HSE06 gives Al4 As1 Ga1 P4 (R3m) a calculated lowest direct bandgap of 2.742 eV.

LDA (VWN) predicts that a 2D slab of S3 Sb4 Se3 (P2/m) (1 layer thick) has a calculated lowest direct bandgap of 0.859 eV. Experimentally, S3 Sb4 Se3 (alloy, Pnma) has a band gap of 1.33 eV (nanostructure, optical absorption).

revPBE+D3(BJ) predicts that a 2D slab of tellurite (TeO<sub>2</sub>) (thickness of 2 layers) has a calculated lowest direct bandgap of 2.382 eV. As measured, TeO2 (Pbca) has a band gap of 3.66 eV (nanostructure, 2 layers, scanning tunnelling spectroscopy).

PBEsol gives a (11-20)-oriented Cd1 S2 Zn1 surface (P3m1) (film thickness 5.9 Å) a calculated lowest direct bandgap of 2.278 eV.